{"formula": "bcc Ba", "case": "under biaxial strain of -1.5% in the (001) plane", "experiment": "unstrained Ba (Im-3m): band gap 0 eV (a metal, no gap)", "xc": "HSEsol", "computed VBM–CBM gap [eV]": 0.00}
{"formula": "LiTiPtTl", "sg": "F-43m", "xc": "hybrid DFT (HSE06)", "computed lowest direct bandgap [eV]": 1.844}
{"formula": "HgCd5S3Se3", "sg": "P3m1", "xc": "BEEF-vdW", "E_f [eV/atom]": -0.54}
{"formula": "Na2CdCl4", "sg": "Cmmm", "xc": "DFT (PBEsol)", "lowest q = 0 optical phonon frequency ν_opt (minus sign if imaginary) [cm-1]": 63.35, "mean electronic dielectric constant ε∞": 2.783, "orientationally averaged refractive index in the long-wavelength limit": 1.668}
{"formula": "La2Bi", "sg": "I4/mmm", "xc": "r2SCAN+rVV10", "remark": "doubtful: it includes the strain energy of another functional's geometry", "E_f [eV/atom]": -0.93}
{"formula": "HfPdAgSn", "sg": "F-43m", "xc": "LAK", "E_f [eV/atom]": -0.15}
{"formula": "CaFeOTe", "sg": "P21/m", "xc": "PET-OMat-S+D3(BJ) (machine-learned potential)", "θD from elastic constants [K]": 355.9}
{"formula": "WMo2O8", "sg": "P-3m1", "xc": "rVV10", "B0 [GPa]": 43}
{"formula": "ordered In0.25Ga0.75P0.75Sb0.25", "sg": "P3m1", "case": "under biaxial strain of -1.6% in the (11-20) plane", "xc": "r2SCAN+D3(BJ)-ATM+SOC", "volume [Å^3/atom]": 22.9}
{"formula": "Ti3Ir2PtAl3", "sg": "P-62m", "xc": "hybrid DFT (HSE06)", "C33 [GPa]": 273.7, "C44 [GPa]": 108.9, "Poisson's ratio (Voigt–Reuss–Hill average)": 0.281, "polycrystalline longitudinal sound velocity [km/s]": 5.792, "speed of sound (shear waves, polycrystal) [km/s]": 3.195, "θD from elastic constants [K]": 427.8}
{"formula": "PtAu2Cu", "sg": "Cmmm", "xc": "DFT (PBEsol)", "volume [Å^3/atom]": 15.2}
{"formula": "BeZnS2", "sg": "Pmn21", "xc": "hybrid DFT (HSE06)", "lowest q = 0 optical phonon frequency ν_opt (minus sign if imaginary) [cm-1]": 89.10}
{"formula": "3R-TaSe2", "case": "applied [1-100]–[11-20] shear of +3%", "xc": "rev-vdW-DF2", "remark": "without LO-TO splitting", "highest-frequency Γ mode without LO–TO splitting [cm-1]": 246}
{"formula": "Ba2CuIrGe6", "sg": "Amm2", "xc": "hybrid DFT (HSE06)", "computed VBM–CBM gap [eV]": 0.00}
{"formula": "CdCN2", "sg": "I-42d", "case": "under biaxial strain of -0.75% in the (100) plane", "experiment": "unstrained CdCN2 (R-3m): volume 13.10 Å³/atom (diffraction)", "xc": "DFT (r2SCAN)", "volume [Å^3/atom]": 16.7}
{"formula": "AlNbO4", "sg": "P2/c", "case": "under biaxial strain of -1% in the (100) plane", "xc": "DFT (r2SCAN)", "lattice constant a [angstrom]": 4.584, "unit-cell edge length b [angstrom]": 5.395, "c [angstrom]": 4.818, "theoretical density [g cm⁻³]": 5.129, "mean NN distance [angstrom]": 1.884, "shortest O–X distance (X in the first shell) [angstrom]": 1.872}
{"formula": "Ni2Sn", "sg": "Pmmn", "xc": "DFT (PBEsol)", "DOS within ~0.2 eV of EF [states/eV per atom]": 0.484, "unscreened plasma energy averaged over polarisation directions [eV]": 4.091, "bulk resistivity × MFP, directional mean [10⁻¹⁶ Ω m²]": 13.95}
{"formula": "In4GaBAs6", "sg": "C222", "xc": "PET-OMat-S (machine-learned potential)", "Voigt–Reuss–Hill shear modulus [GPa]": 30.25, "VRH-averaged elastic modulus E [GPa]": 76.81, "Poisson's ratio (Voigt–Reuss–Hill average)": 0.270, "Vickers hardness (empirical model) [GPa]": 4.567, "polycrystalline longitudinal sound velocity [km/s]": 4.229, "speed of sound (shear waves, polycrystal) [km/s]": 2.375}
{"formula": "NiAs-type NbS", "sg": "P63/mmc", "case": "uniaxial [1-100] strain of +2%, laterally clamped", "xc": "DFT (LDA)", "remark": "without LO-TO splitting", "highest-frequency Γ mode without LO–TO splitting [cm-1]": 393}
{"formula": "L12 Ag3In", "case": "applied [001]–[110] shear of +2.25%", "xc": "DFT (LDA)", "remark": "doubtful", "strain energy Es [meV per atom]": 0.242}
{"formula": "VIr", "sg": "Pmma", "experiment": "VIr (P4/mmm): volume 13.79 Å³/atom (diffraction)", "xc": "PET-OMAD-S (machine-learned potential)", "volume [Å^3/atom]": 13.4}
{"formula": "Zr2BiAsSe2", "sg": "Cm", "xc": "AM05", "DOS within ~0.4 eV of EF [states/eV per atom]": 0.224}
{"formula": "Au2SnSb", "sg": "R-3m", "xc": "DFT (r2SCAN)", "DOS within ~0.2 eV of EF [states/eV per atom]": 0.450, "mean Fermi velocity ⟨vF⟩ [10⁵ m/s]": 10.34}
{"formula": "CoCr2SnO6", "sg": "R3", "xc": "DFT (PBEsol)", "volume [Å^3/atom]": 10.2}
{"formula": "ordered Hf0.75Zr0.25Se2", "sg": "C2/m", "xc": "HSEsol", "computed VBM–CBM gap [eV]": 0.56}
{"formula": "LiO", "sg": "P42/mnm", "case": "at 20 GPa", "experiment": "LiO (P63/mmc) at ambient pressure: volume 8.47 Å³/atom (diffraction)", "xc": "DFT (LDA)", "volume [Å^3/atom]": 6.8}
{"formula": "ThO2", "sg": "Fm-3m", "case": "uniaxial [111] strain of -2.25%, laterally clamped", "xc": "PET-MAD-S 1.6+D3(BJ) (machine-learned potential)", "strain energy Es [meV per atom]": 5.835, "uniaxial stress (tension positive) [GPa]": -5.683}
{"formula": "NaAg3HfS4", "sg": "P-43m", "case": "applied [001]–[110] shear of +3.38%", "xc": "optB88-vdW", "strain energy Es [meV per atom]": 0.214, "τ [GPa]": 0.327}
{"formula": "Li2CdSnS3Se", "sg": "Cm", "xc": "vdW-DF3-opt1", "E_f [eV/atom]": -0.92}
{"formula": "Al5N4Sb", "sg": "I-4m2", "xc": "DFT (PBEsol)", "DOS within ~0.2 eV of EF [states/eV per atom]": 0.244}
{"formula": "Ti3Pt3Sn2Si", "sg": "P3m1", "xc": "PET-OMat-S (machine-learned potential)", "C44 [GPa]": 56.74, "Poisson's ratio (Voigt–Reuss–Hill average)": 0.316, "polycrystalline longitudinal sound velocity [km/s]": 4.836, "speed of sound (shear waves, polycrystal) [km/s]": 2.509, "θD from elastic constants [K]": 312.5}
{"formula": "Ba2PtAu", "sg": "Amm2", "case": "at 3 GPa", "xc": "DFT (r2SCAN)", "volume [Å^3/atom]": 29.5}